First-principles data

According to DFT-PBEsol, vacancy-ordered double perovskite Cs2PtCl6 in Fm-3m has a Poisson's ratio (Voigt–Reuss–Hill average) of 0.259, a longitudinal acoustic velocity (polycrystalline average) of 2.214 km/s, a transverse sound velocity v_t of the polycrystalline aggregate of 1.264 km/s and a Θ_D (elastic) of 135.4 K.
At the DFT-PBEsol level, RuRhAgCu in F-43m (on the lattice of RuRhAgAl) shows a net magnetic moment μ of 0.34 μB/atom.
According to DFT-PBEsol, hcp scandium in P6_3/mmc ([0001] axis strained uniaxially by -3%) has an a-axis length of 3.297 Å, a lattice parameter c of 4.929 Å, a volumetric mass density of 3.217 g cm⁻³, an average nearest-neighbor distance of 3.114 Å, a distance from scandium to the closest atom in its first coordination shell of 3.114 Å and a maximum first-shell bond length around scandium of 3.297 Å. Measurements on unstrained Sc (hcp, P63/mmc) find a = 3.308, c = 5.265 Å (293 K). Measurements on unstrained Sc (α, P63/mmc) find a density of 2.99 g/cm³ (293 K).
At the DFT-PBE level, HfSiC2 in P-4m2 (-3% uniaxial strain along [100]) shows a mean atomic volume of 13.1 Å³/atom.
At the GFN1-xTB (tight binding) level, zinc-blende aluminum phosphide in F-43m (under biaxial strain of -0.8% in the (110) plane) shows a lowest optical phonon frequency at Γ (imaginary shown as negative) of 372.6 cm-1.
According to DFT-PBE, rock-salt barium sulfide has a VRH shear modulus G of 24.42 GPa, an E_Hill of 61.33 GPa, an elastic stiffness c11 of 90.17 GPa, an elastic stiffness c12 of 17.71 GPa and an elastic stiffness c44 of 18.66 GPa.
According to DFT (LDA), trigonal indium gallium aluminum phosphide InGaAlP3 in P3m1 ([0001] axis strained uniaxially by +2.4%) has an electron effective mass of 0.11 m₀.
According to DFT-PBEsol, fluorite-type lanthanum dihydride (under biaxial strain of -0.5% in the (001) plane) has a lowest optical phonon frequency at Γ (imaginary shown as negative) of 842.7 cm-1, a ρ_ab (phonon-limited, 300 K) of 15.98 μΩ cm, a ρ_ph(300 K) along c of 16.54 μΩ cm, an electron-phonon coupling constant λ of 0.197 and a mean free path of electrons at 300 K of 10.57 nm. Experiment gives unstrained LaH2 (Fm-3m) a resistivity of 30 μΩ cm (295 K).
According to DFT-HSE06, trigonal Al1 C1 N1 W1 in P3m1 has a theoretical bandgap energy of 0.00 eV.
At the MACE-MPA-0 (machine-learned potential) level, tetragonal titanium tantalum vanadium carbide TiTa2VC4 in P4/mmm shows an E_f of -0.71 eV per atom.
According to DFT-PBEsol, tetragonal magnesium zinc oxide MgZnO2 in P4/mmm has a volumetric mass density of 5.292 g cm⁻³, an average nearest-neighbor distance of 2.118 Å, an average nearest-neighbor distance around Mg (CN = 6) of 2.121 Å and an average nearest-neighbor distance around Zn (CN = 6) of 2.121 Å.
According to PET-OMat-S (machine-learned potential), hcp cadmium (applied [0001]–[11-20] shear of +4.5%) has a lowest optical phonon frequency at Γ (imaginary shown as negative) of 28.90 cm-1.